{"formula": "PdNiSi2", "sg": "Pmm2", "case": "-0.75% axial strain in the [001] direction", "xc": "r²SCAN", "calculated band gap E_g [eV]": 0.00}
{"formula": "Pb2ZrSnO6", "sg": "Pmm2", "xc": "GGA-PBEsol", "atomic volume [Å³ per atom]": 14.1}
{"formula": "TiSSe", "case": "two-dimensional (2D) nanosheet, constrained to the SnSSe lattice", "xc": "rSCAN", "calculated band gap E_g [eV]": 0.55}
{"formula": "RbAgO", "sg": "I4/mmm", "xc": "GGA-PBE", "atomic volume [Å³ per atom]": 25.6, "measured": "volume 23.74 Å³/atom (diffraction)"}
{"formula": "Sb4S2TeSeI4", "sg": "Pm", "xc": "PET-MAD-S 1.6+D3(BJ) (machine-learned potential)", "atomic volume [Å³ per atom]": 32.0}
{"formula": "Pb2HfRuO6", "sg": "I4/m", "xc": "CHGNet 0.3.0 (machine-learned potential)", "atomic volume [Å³ per atom]": 13.4}
{"formula": "Ag2CuSn", "sg": "Pmn2_1", "case": "(100) plane strained biaxially by -1.6%", "xc": "LDA", "mean density of states in a window of roughly ±0.2 eV centred on E_F [states/eV per atom]": 0.249}
{"formula": "Fe4N", "sg": "P-43m", "xc": "LDA", "atomic volume [Å³ per atom]": 9.6, "measured": "volume 10.89 Å³/atom (diffraction)"}
{"formula": "ordered Mg0.5Cd0.5Te", "sg": "P-4m2", "case": "-2.4% axial strain in the [001] direction", "xc": "GGA-PBE", "calculated band gap E_g [eV]": 1.36}
{"formula": "MgZrAgTl", "sg": "F-43m", "xc": "r²SCAN", "remark": "without LO-TO splitting", "top zone-centre optical mode [cm^-1]": 205}
{"formula": "hexagonal La2O3", "case": "(0001) plane strained biaxially by -3%", "xc": "HSE06@PBE", "calculated min. direct gap [eV]": 5.809, "measured": "La2O3 (C-form, Ia-3): optical gap 5.6 eV (film, onset of strong absorption, UV absorption edge)"}
{"formula": "Li2PtF6", "sg": "P42/mnm", "xc": "mBJ", "remark": "doubtful", "hole conductivity effective mass (directional harmonic mean) [m_e]": 8.751}
{"formula": "Cu6RuPdN2", "sg": "P4/mmm", "xc": "GGA-PBE", "calculated density [g/cm^3]": 8.732, "average nearest-neighbour interatomic distance [Å]": 2.103, "length of lattice vector a [Å]": 3.888, "c lattice constant [Å]": 7.761, "mean bond length between the Cu site and its 2 nearest neighbours [Å]": 1.943}
{"formula": "ordered In0.5Ga0.5As", "sg": "P-4m2", "case": "constrained to the InGaSb2 lattice", "xc": "GGA-PBEsol", "remark": "doubtful", "C44 [GPa]": 26.44, "VRH Poisson's ratio": 0.037, "isotropic aggregate V_P [km s⁻¹]": 3.315, "polycrystalline shear wave velocity [km s⁻¹]": 2.298, "Debye temperature derived from elastic moduli [K]": 235.5}
{"formula": "rock-salt TiN", "sg": "Fm-3m", "case": "+0.75% axial strain in the [111] direction", "xc": "GGA-PBEsol", "lowest ω_opt(Γ) (< 0 if imaginary) [cm^-1]": 529.8}
{"formula": "ordered CdS0.125Se0.875", "sg": "Pm", "case": "strained +1.5% in shear between [100] and [010]", "xc": "MACE-MPA-0 (machine-learned potential)", "E(ε) − E(0) [meV/atom]": 0.251, "τ [GPa]": 0.180}
{"formula": "BaSrZr2O6", "sg": "Amm2", "case": "started as Amm2", "xc": "HSE06@PBE", "calculated min. direct gap [eV]": 5.411}
{"formula": "NbHfSTe3", "sg": "P3m1", "xc": "PET-OMat-S (machine-learned potential)", "remark": "doubtful: it includes the strain energy of another functional's geometry", "E_f [eV/atom]": -0.73}
{"formula": "InCu3O2", "sg": "R-3m", "xc": "GGA-PBE", "mean density of states in a window of roughly ±0.2 eV centred on E_F [states/eV per atom]": 0.083}
{"formula": "ordered In0.4Ga0.6P0.8As0.2", "sg": "Imm2", "case": "+1.6% biaxial (010) strain at constant perpendicular cell length", "xc": "PET-OMat-S+D3(BJ) (machine-learned potential)", "E(ε) − E(0) [meV/atom]": 6.098, "mean in-plane stress σ_∥ (positive = tensile) [GPa]": 2.573}
{"formula": "TiRuO3", "sg": "Cc", "xc": "SevenNet-l3i5 (machine-learned potential)", "relative energy E_rel (reference: R3c structure) [meV/atom]": -2.81}
{"formula": "ordered W0.5Mo0.5S2", "case": "two-dimensional (2D) nanosheet", "xc": "HSE06", "calculated band gap E_g [eV]": 2.23}
{"formula": "Ga5AlN6", "sg": "P31m", "case": "(0001) plane strained biaxially by +1.5%", "xc": "r²SCAN", "atomic volume [Å³ per atom]": 11.5}
{"formula": "K2NiF4-type Sr2TiO4", "case": "under an applied pressure of 2 GPa", "xc": "WC", "hole conductivity effective mass (directional harmonic mean) [m_e]": 1.384}
{"formula": "MgCuP", "sg": "Pnma", "xc": "MACE-MPA-0 (machine-learned potential)", "G_VRH [GPa]": 43.76, "Hill-averaged Young's modulus [GPa]": 114.4, "VRH Poisson's ratio": 0.307, "isotropic aggregate V_P [km s⁻¹]": 5.996, "polycrystalline shear wave velocity [km s⁻¹]": 3.165, "Debye temperature derived from elastic moduli [K]": 426.6}
{"formula": "In3Sn", "sg": "Cm", "xc": "GGA-PBEsol", "remark": "without LO-TO splitting", "top zone-centre optical mode [cm^-1]": 159}
{"formula": "WSnO4", "sg": "P4/mmm", "case": "(110) plane strained biaxially by +2.4%", "xc": "GGA-PBE", "mean density of states in a window of roughly ±0.2 eV centred on E_F [states/eV per atom]": 0.641, "mean in-plane stress σ_∥ (positive = tensile) [GPa]": 11.24}
{"formula": "Sc3Al2N5", "sg": "I4/mmm", "xc": "PET-OMat-S+D3(BJ) (machine-learned potential)", "atomic volume [Å³ per atom]": 10.2}
{"formula": "Bi2O2Se", "sg": "I4/mmm", "case": "-1.6% axial strain in the [001] direction", "xc": "PBE+D3(BJ)", "remark": "without LO-TO splitting", "top zone-centre optical mode [cm^-1]": 434}
{"formula": "Cs3CuF5", "sg": "P4/mbm", "xc": "GGA-PBE", "max. atomic spin moment m_s [Bohr magnetons]": 0.665}
{"formula": "InGaAlAs3", "sg": "P3m1", "case": "+1.5% axial strain in the [11-20] direction", "xc": "SevenNet-0 (machine-learned potential)", "remark": "without LO-TO splitting", "top zone-centre optical mode [cm^-1]": 289}
{"formula": "Li3Cd", "sg": "Fm-3m", "xc": "PBE+D3", "remark": "without LO-TO splitting", "top zone-centre optical mode [cm^-1]": 365}